Computed values

Compound	Space group	System	Theory	Remark	Result	lab value
Cu13 Pd2	P$\bar{1}$, #2	-	r2SCAN	-	unit-cell edge length a 5.720 Å; unit-cell edge length b 5.769 Å; c 6.292 Å; theoretical density 9.622 g/cm3; average nearest-neighbor distance 2.514 Å; d$_{min}$(Cu–first shell) 2.498 Å	-
plattnerite (lead dioxide)	-	-	r2SCAN	-	unit-cell edge length a 4.993 Å; c 3.413 Å; theoretical density 9.335 g/cm3; average nearest-neighbor distance 2.170 Å; d$_{min}$(Pb–first shell) 2.170 Å; longest Pb–X distance (X = first-shell neighbor) 2.183 Å	a = 4.95, c = 3.38 Å (rutile), density 9.37 g/cm³ (tetragonal)
F6 N1 O2 Sb1	Cmmm, #65	-	r²SCAN+D3(BJ)	doubtful	unit-cell edge length a 6.795 Å; unit-cell edge length b 6.843 Å; c 5.552 Å; average nearest-neighbor distance 1.664 Å	a = 6.812, b = 7.352, c = 5.566 Å (150 K, X-ray diffraction, on the paper's own axes)
Cd2 Eu1	Imma, #74	-	PBEsol	-	unit-cell edge length a 5.024 Å; unit-cell edge length b 6.850 Å; c 8.697 Å; theoretical density 8.362 g/cm3; average nearest-neighbor distance 3.054 Å	-
C5 Hf2 Si3	I$\bar{4}$m2, #119	-	r2SCAN	-	unit-cell edge length a 3.242 Å; c 23.62 Å; theoretical density 6.705 g/cm3; average nearest-neighbor distance 1.982 Å	-
Bi3SbO2S4	Cm	at 1.5 GPa	r2SCAN	-	unit-cell edge length a 10.90 Å; unit-cell edge length b 4.005 Å; c 10.59 Å; theoretical density 6.739 g/cm3; average nearest-neighbor distance 2.397 Å; d$_{min}$(O–first shell) 2.168 Å	-
Cu1 Pt4 Zn3	I4/mmm, #139	+3% isotropic strain within the (110) plane	r2SCAN	-	unit-cell edge length a 4.032 Å; c 14.32 Å; theoretical density 14.86 g/cm3; average nearest-neighbor distance 2.692 Å; d$_{min}$(Pt–first shell) 2.691 Å; longest Pt–X distance (X = first-shell neighbor) 2.925 Å	-
FeSbO$_4$ (iron antimonate)	I4$_1$md, #109	alternating spin-up and spin-down (001) planes	r2SCAN	-	unit-cell edge length a 6.544 Å; c 6.179 Å; theoretical density 6.065 g/cm3; average nearest-neighbor distance 1.979 Å	FeSbO4 (rutile, P42/mnm): density 6 g/cm³ (powder)
MgTaCo4Ga2	P4/mmm	+1.5% uniaxial strain along [110]	r2SCAN	-	unit-cell edge length a 4.182 Å; c 5.746 Å; theoretical density 9.595 g/cm3; average nearest-neighbor distance 2.531 Å; d$_{min}$(Mg–first shell) 2.547 Å; longest Mg–X distance (X = first-shell neighbor) 2.547 Å	-
ordered Sn$_{0.5}$Ge$_{0.5}$Pb$_2$	Cm, #8	at a pressure of 4 GPa	r2SCAN	-	unit-cell edge length a 15.24 Å; unit-cell edge length b 4.547 Å; c 6.519 Å; theoretical density 8.297 g/cm3; average nearest-neighbor distance 2.706 Å; d$_{min}$(Pb–first shell) 2.668 Å	-
Al1 Co1 Ni1 Ti1	P4$_2$22, #93	-	r2SCAN	-	unit-cell edge length a 5.792 Å; c 5.895 Å; theoretical density 6.465 g/cm3; average nearest-neighbor distance 2.485 Å	-
Mo6 Nb1 Ta5	Immm, #71	-	r2SCAN	-	unit-cell edge length a 4.559 Å; unit-cell edge length b 6.441 Å; c 13.64 Å; theoretical density 13.05 g/cm3; average nearest-neighbor distance 2.783 Å; d$_{min}$(Mo–first shell) 2.781 Å	-
Mn2CrGeS6	R3	+1.5% uniaxial strain along [0001]	PBEsol	-	unit-cell edge length a 5.850 Å; c 15.91 Å; theoretical density 4.508 g/cm3; average nearest-neighbor distance 2.276 Å; d$_{min}$(Ge–first shell) 2.393 Å; longest Ge–X distance (X = first-shell neighbor) 2.473 Å	-
cubic lanthanum titanium trioxide	Pm$\bar{3}$m, #221	-	r2SCAN	-	unit-cell edge length a 3.936 Å; theoretical density 6.394 g/cm3; average nearest-neighbor distance 2.131 Å; d$_{min}$(O–first shell) 1.968 Å; longest O–X distance (X = first-shell neighbor) 1.968 Å	a = 3.92 Å (diffraction)
Co1 Cu1 Ru1 Ti3	P4mm, #99	-	PBEsol	-	unit-cell edge length a 3.008 Å; c 9.002 Å; theoretical density 7.485 g/cm3; average nearest-neighbor distance 2.588 Å	-
Cs1 H3 Sr1	Pm$\bar{3}$m, #221	-	PBEsol	-	unit-cell edge length a 4.802 Å; theoretical density 3.352 g/cm3; average nearest-neighbor distance 2.600 Å; d$_{min}$(Cs–first shell) 3.396 Å; longest Cs–X distance (X = first-shell neighbor) 3.396 Å	-